DFT results

With HSE03, we obtain for a CdFrI3(001) slab (C2/m, No. 12) (thickness t = 18.2 Å) a calculated minimum direct energy gap of 3.806 eV.

When CdI2 (P63mc) is measured, the smallest direct gap is 3.8 eV (at an unstated temperature, by optical reflectivity, on a single crystal). Calculations on an atomically thin sheet of cadmium iodide (CdI2) (P-3m1, No. 164) (2-layer slab) with PBEsol+D3(BJ) yield a calculated minimum direct energy gap of 2.509 eV.

With r²SCAN+D3(BJ)-ATM, we obtain for ordered In0.625Ga0.375Te0.5Se0.5 (Cm, No. 8) a calculated minimum direct energy gap of 0.596 eV.

Calculations on an ordered Tl2S0.5Se0.5(010) slab (C2/m, No. 12) (thickness t = 8.7 Å) with vdW-DF2 yield a calculated minimum direct energy gap of 0.495 eV.